We ran DFT (PBE) on CsCl-type RuSi in Pm-3m (at 4.5 GPa) and found that its volume is 12.4 Å³ per atom.
When unstrained GeFe2O4 (Fd-3m) is measured, the volume is 10.63 Å³/atom (diffraction). We ran MACE-MPA-0 (machine-learned potential) on spinel GeFe2O4 (+2.4% biaxial strain parallel to (110)) and found that its volume is 11.5 Å³ per atom.
When Ti7NiSi8 in Pm (-2.4% biaxial strain in the (001) plane) is calculated with SevenNet-l3i5 (machine-learned potential), the volume is 14.2 Å³ per atom.
When CdHgSnS4 in I-4 is calculated with DFT (PBE), the volume is 26.8 Å³ per atom.
We ran DFT (PBEsol) on tetragonal Cu2 Li1 Na1 Se2 in P4mm and found that its volume is 17.3 Å³ per atom.
When tetragonal La1 O6 Ti2 Yb1 in P4/mmm is calculated with DFT (PBE), the volume is 11.9 Å³ per atom.
When GeBi2Se2Te2 in I-4m2 is calculated with DFT (r2SCAN), the volume is 31.1 Å³ per atom.
When rhombohedral ordered In0.5Ga1.5O3 in R3 (-1% biaxial strain parallel to (0001)) is calculated with DFT (PBEsol), the volume is 10.3 Å³ per atom.